{"compound": "Pb3SnNb2O9", "space_group": "P4/mmm", "system": "constrained to the Pb3SnTi2O9 lattice", "method": "DFT (PBEsol)", "average nearest-neighbor distance [Å]": 2.143, "average distance from the Nb site to its 6 nearest neighbors [Å]": 1.985}
{"compound": "ordered FeGe0.5Si0.5", "space_group": "P-6m2", "system": "+3% isotropic strain within the (0001) plane", "method": "r2SCAN meta-GGA", "average DOS within approximately ±0.4 eV of the Fermi level [states/eV per atom]": 0.598, "DOS spin polarization near EF [%]": -12.05, "max. atomic spin moment ms [μ_B]": 2.031}
{"compound": "TiTa", "space_group": "Cmmm", "system": "(001) biaxial strain, ε∥ = +3%, ε⊥ = 0", "method": "DFT (PBEsol)", "average nearest-neighbor distance [Å]": 2.835, "min. Ti–1NN distance [Å]": 2.835, "maximum first-shell bond length around titanium [Å]": 2.891}
{"compound": "zinc blende HgTe", "method": "MACE-MPA-0 (machine-learned potential)", "volume [Å³ per atom]": 37, "experiment": "volume = 33.50 Å³/atom (diffraction)"}
{"compound": "KBiZr2O6", "space_group": "I-42m", "method": "LDA+U", "volume [Å³ per atom]": 13}
{"compound": "Ba2PbSn3O9", "space_group": "P4/mmm", "system": "[100] axis strained by +3%, remaining dimensions unchanged", "method": "DFT (PBEsol)", "average electron effective mass [m_0]": 0.17}
{"compound": "MgGa2As2", "space_group": "Cmmm", "system": "constrained to the CdGa2As2 lattice", "method": "DFT (PBEsol)", "remark": "doubtful", "average DOS within approximately ±0.2 eV of the Fermi level [states/eV per atom]": 0.369}
{"compound": "Cu2TaN2Br", "space_group": "P-6m2", "method": "r2SCAN meta-GGA", "remark": "doubtful: it includes the strain energy of another functional's geometry", "ΔHf [eV per atom]": -0.2}